{"compound": "GePtW", "space_group": "P4/nmm, tetragonal", "method": "LDA", "density of states within about 0.2 eV of the Fermi energy [states/eV per atom]": 0.665}
{"compound": "Ni₃Sn₄", "space_group": "C2/m, monoclinic", "system": "at 10 GPa", "method": "LDA", "density of states within about 0.2 eV of the Fermi energy [states/eV per atom]": 0.362}
{"compound": "Al₂CuTi", "space_group": "P4mm, tetragonal", "method": "LAK", "density of states within about 0.2 eV of the Fermi energy [states/eV per atom]": 0.619, "average electron speed at the Fermi level [10⁵ m/s]": 4.150}
{"compound": "TiCuB", "space_group": "P-3m1", "method": "HISS", "density of states within about 0.2 eV of the Fermi energy [states/eV per atom]": 0.299}
{"compound": "AgCuN₂O₂Sn₂", "space_group": "Pm, monoclinic", "method": "PBEsol+D3", "density of states within about 0.2 eV of the Fermi energy [states/eV per atom]": 0.048}
{"compound": "N₃Nb₅Ti", "space_group": "Cm, monoclinic", "method": "optB88-vdW", "density of states within about 0.2 eV of the Fermi energy [states/eV per atom]": 0.351}
{"compound": "Al₂CdLaPt₂", "space_group": "P3̄m1, trigonal", "method": "GGA-PBEsol", "density of states within about 0.2 eV of the Fermi energy [states/eV per atom]": 0.513, "isotropic shear modulus μ (Hill approximation) [GPa]": 40.10, "modulus of elasticity (Hill average) [GPa]": 107.2, "single-crystal elastic constant C11 [GPa]": 199.7, "single-crystal elastic constant C12 [GPa]": 96.64, "single-crystal elastic constant C13 [GPa]": 79.16}
{"compound": "Sr2Cr3As2O2", "space_group": "I-4m2", "system": "-3% biaxial strain in the (001) plane, other dimensions held", "method": "GGA-PBEsol", "density of states within about 0.2 eV of the Fermi energy [states/eV per atom]": 0.570, "spin polarization ratio near the Fermi energy [%]": 49.61, "largest on-site spin moment [Bohr magnetons]": 2.571, "E(ε) − E(0) [meV atom⁻¹]": 23.99, "avg. in-plane stress (+ = tension) [GPa]": -8.490, "expt.": "unstrained Sr2Cr3As2O2 (I4/mmm): ordered moment 3.34 μB (for Cr, neutron powder diffraction)"}
{"compound": "Cs₂FI₃V", "space_group": "Immm, orthorhombic", "system": "+3% uniaxial strain along [010], other dimensions held", "method": "GGA-PBEsol", "density of states within about 0.2 eV of the Fermi energy [states/eV per atom]": 0.413, "spin polarization ratio near the Fermi energy [%]": 100, "largest on-site spin moment [Bohr magnetons]": 2.331, "E(ε) − E(0) [meV atom⁻¹]": 3.906, "uniaxial tensile stress (negative in compression) [GPa]": 1.183}
{"compound": "Ag₄Au", "space_group": "I4/m, tetragonal", "method": "mBEEF", "density of states within about 0.2 eV of the Fermi energy [states/eV per atom]": 0.256}
{"compound": "BRh", "space_group": "P6₃/mmc, hexagonal", "method": "MS-PBEl", "density of states within about 0.2 eV of the Fermi energy [states/eV per atom]": 0.122}
{"compound": "Cd₄LaY", "space_group": "F4̄3m, cubic", "system": "on the lattice of Mg4LaY", "method": "r²SCAN", "density of states within about 0.2 eV of the Fermi energy [states/eV per atom]": 0.789, "directionally averaged bare plasma frequency [eV]": 3.628, "direction-averaged ρλ [10⁻¹⁶ Ω m²]": 16.28}